Formula  Symmetry  System  Theory  Result  observed
Li3Cu12InTi4Te16  I-43m  -  r²SCAN  magnetic moment 0.00 μB per atom  -
PbHg10RuSe4S8  P1  -  r²SCAN+rVV10  bulk modulus 38 GPa  -
As2O5  C2/c  -  HSE06  volume 11.5 Å³ per atom  As2O5 (P212121): volume = 12.07 Å³/atom (diffraction)
Mg2Cu3Ga  R-3m  (0001) surface  r²SCAN  surface energy 1.37 J/m²  -
ScHfFeCoSi2  Pmn21  -  r²SCAN  magnetic moment 0.00 μB per atom  -
Mg3CdTe4  P-43m  -  r²SCAN+rVV10  formation energy -0.90 eV per atom  -
Li8Ca  I4/mmm  (001) surface  r²SCAN  work function 2.94 eV  -
AgZn3GaS5  P1  -  r²SCAN  electronic permittivity by r2SCAN 5.70  -
Cu3Tl2S2  I213  -  r²SCAN+rVV10  magnetic moment 0.00 μB per atom  -
La2Se3  I-42d  (001) surface, slab: large  the study of adsorption in HSE06+D4 (starting from r²SCAN+rVV10's structures)  adsorption energy of CO by HSE06+D4 -0.53 eV  -
Li4(BH4)(NH2)3  I213  -  r²SCAN  magnetic moment 0.00 μB per atom  -
Mo3Si4  I4/mmm  (110) surface, slab: large  learned potential, on a structure that it relaxed and DFT didn't  adsorption energy of C by a learned potential, on a structure that it relaxed and DFT didn't 1.96 eV; adsorption energy of O by a learned potential, on a structure that it relaxed and DFT didn't -0.82 eV; adsorption energy of C less that of O by a learned potential, on a structure that it relaxed and DFT didn't 2.77 eV  -
In2Zr5Te8  C2/m  -  r²SCAN+rVV10  volume 28.8 Å³ per atom  -
NaAgSnTe2  Pnma  (101) surface  r²SCAN+rVV10  surface energy 0.31 J/m²  -
Zr2TeI2  Cm  -  rev-vdW-DF2  magnetic moment 0.00 μB per atom  -
BaSi4O9  P-6c2  interstitial H  derived from the study of a defect (r²SCAN, against HSE06's band edges), and from the study of self-trapping (r²SCAN, with the carrier's self-interaction removed)  cost of replacing a hole by a proton -0.88 eV  -
Na4Mn11O24  P1  -  r²SCAN+U  magnetic moment 0.23 μB per atom  -
CuIn3Se5  P1  -  r²SCAN+rVV10  formation energy -0.61 eV per atom  -
CsNb3O8  C2/m  -  HSE06  calculated least direct gap 4.22 eV; calculated band gap with spin-orbit coupling 4.03 eV; density 4.57 g/cm³; energy above competing phases 19 meV/atom  -
OsTeS  P213  -  r²SCAN+rVV10  formation energy -0.26 eV per atom  -
CsAgHg2Si2Te6  P-1  -  GGA-PBEsol  formation energy -0.22 eV per atom  -
MnCu3As2  P4/nmm  -  r²SCAN  volume 14.5 Å³ per atom  -
Mg6Ti9N16  P2  -  HSE06  calculated least direct gap 0.81 eV; density 4.38 g/cm³; energy above competing phases 72 meV/atom  -
RbTh2P3  P-3m1  -  HSEsol  calculated band gap 1.33 eV  -
Hf15Ti4C16As4  P-3m1  (0001) surface  r²SCAN+rVV10  work function 5.75 eV  -
Na6O(SO4)2  Fm-3m  -  r²SCAN  volume 13.1 Å³ per atom  -
MgPd4  Cmmm  -  r²SCAN  calculated band gap 0.00 eV  -
Zr6RhGa2  P-62m  -  r²SCAN  formation energy -0.54 eV per atom  -
Ag3TaS4  I-42m  -  r²SCAN  volume 23.5 Å³ per atom  -
CaHf2ZrN4  R-3m  -  the RPA on formation and cohesion (on r²SCAN's orbitals)  cohesive energy by the RPA 6.67 eV per atom  -
tetragonal V5Si3  -  (101) surface  r²SCAN  work function 4.30 eV  -
potarite (PdHg)  P4/mmm  (101) surface, slab: large  r²SCAN  adsorption energy of H by r2SCAN -0.15 eV; adsorption energy of S by r2SCAN -0.59 eV; adsorption energy of H less that of S by r2SCAN 0.44 eV  -